Computed values

We ran PW91 on rutile hafnia and found that its calculated band gap Eg is 4.00 eV. Experiment gives HfO2 (phase not stated) a band gap of 5.5 eV (bulk).
We ran HSE06@PBE on SrO (strontium oxide) [Fm-3m, no. 225] (cell parameters taken from BaO) and found that its calculated min. direct gap is 3.812 eV. As measured, unstrained SrO (phase not stated) has a smallest direct gap of 5.79 eV (2 K, at X).
When CrO2 (chromium dioxide) [Pnma, no. 62] (spin-polarized, FM) is calculated with DFT-PBEsol, the electronic DOS in a window of about ±0.4 eV centered on the Fermi energy is 0.374 states/eV per atom, the spin polarisation near the Fermi level is 99.79 % and the maximum local spin moment is 1.684 Bohr magnetons.
We ran PET-OMat-S (machine-learned potential) on T′-PdLa2O4 and found that its volume is 15.0 A^3/atom. As measured, PdLa2O4 (I4/mmm) has a volume of 14.82 Å³/atom (diffraction).
When K [Im-3m] is calculated with AM05, the electronic DOS in a window of about ±0.2 eV centered on the Fermi energy is 0.755 states/eV per atom and the mean Fermi speed is 8.121 10⁵ m/s.
When a 2D form of SnSe (tin monoselenide) (in-plane εxx = εyy = +3%) is calculated with DFT (r2SCAN) (remark: doubtful: it relaxed to a cell whose proportions differ from the given one's by over 8%), the calculated band gap Eg is 1.70 eV.
When Ge2BiSb3Te8 [Pm, no. 6] ((001) plane strained biaxially by +0.75%) is calculated with rev-vdW-DF2, the calculated min. direct gap is 0.272 eV.
When ReWO6 [P4/mmm, no. 123] (at p = 9 GPa) is calculated with PET-MAD-S 1.6 (machine-learned potential), the volume is 12.9 A^3/atom.
We ran r2SCAN+rVV10 on In2SbCl [P-6m2, no. 187] and found that its electronic DOS in a window of about ±0.2 eV centered on the Fermi energy is 0.300 states/eV per atom.
We ran DFT (r2SCAN) on Zr3Al4C6 [R-3m, no. 166] and found that its calculated band gap Eg is 0.00 eV.
When ordered Zr0.5Hf0.5N [P4/mmm, no. 123] is calculated with PET-MAD-S 1.6 (machine-learned potential), the Hill shear modulus is 129.3 GPa, the VRH Young's modulus is 323.9 GPa, the C11 is 379.7 GPa, the C12 is 199.1 GPa, the C13 is 75.79 GPa and the C33 is 504.4 GPa.
We ran optB86b-vdW on WGe2SiO8 [Cmm2, no. 35] and found that its electronic DOS in a window of about ±0.4 eV centered on the Fermi energy is 0.238 states/eV per atom.
We ran DFT-PBE on a 2D form of BiSbSeTe2 (remark: doubtful) and found that its electron affinity is 4.46 eV.
When MoTaS2Te2 [P3m1, no. 156] is calculated with PBE+D3(BJ), the electronic DOS in a window of about ±0.2 eV centered on the Fermi energy is 0.612 states/eV per atom.
When PCl3 [P63] is calculated with HSE06@PBE, the calculated band gap Eg is 5.16 eV.
We ran DFT-PBEsol on MnWP2Br2 [P-6m2, no. 187] (cell parameters taken from WMoP2Br2) and found that its electronic DOS in a window of about ±0.2 eV centered on the Fermi energy is 0.860 states/eV per atom, its spin polarisation near the Fermi level is -2.97 % and its maximum local spin moment is 3.937 Bohr magnetons.
When 2H-zinc sulphide (-3% uniaxial deformation along [11-20], cell otherwise fixed) is calculated with DFT-PBEsol (remark: without LO-TO splitting), the top zone-centre optical mode is 349 cm⁻¹. Experiment gives unstrained ZnS (F-43m) a highest zone-centre phonon of 277 cm⁻¹ (Raman scattering at room temperature).
When Sb2WO6 [Aea2] is calculated with DFT-PBEsol, the volume is 13.5 A^3/atom. Experimentally, Sb2WO6 (P-1) has a volume of 14.04 Å³/atom (295 K, diffraction).
We ran PW91 on CuGaInO4 [R3m, no. 160] (+2% uniaxial deformation along [0001], cell otherwise fixed) and found that its electronic DOS in a window of about ±0.2 eV centered on the Fermi energy is 0.357 states/eV per atom, its spin polarisation near the Fermi level is -84.66 % and its maximum local spin moment is 0.603 Bohr magnetons.
We ran DFT-PBE on 19H-silicon carbide ((0001) plane strained biaxially by -1.5%) and found that its volume is 10.2 A^3/atom. As measured, unstrained SiC (P3m1) has a volume of 10.34 Å³/atom (diffraction).
We ran DFT-PBE on Sn3NiHf5 [P6_3/mcm, no. 193] and found that its E_f is -0.42 eV/atom.
We ran PET-OMAD-S (machine-learned potential) on Zn9ScLu2 [P-3m1, no. 164] and found that its volume is 17.1 A^3/atom.
We ran DFT-PBEsol on AlInSc2N4 [R-3m, no. 166] (uniaxial strain ε = -1% along [0001]) and found that its ⟨ε⊥⟩ is 0.196 %.
We ran HSE06@PBE on AgLaSeTe [R3m, no. 160] (remark: doubtful: the cell's symmetry or starting geometry may have kept it from a lower structure) and found that its calculated band gap Eg is 2.41 eV.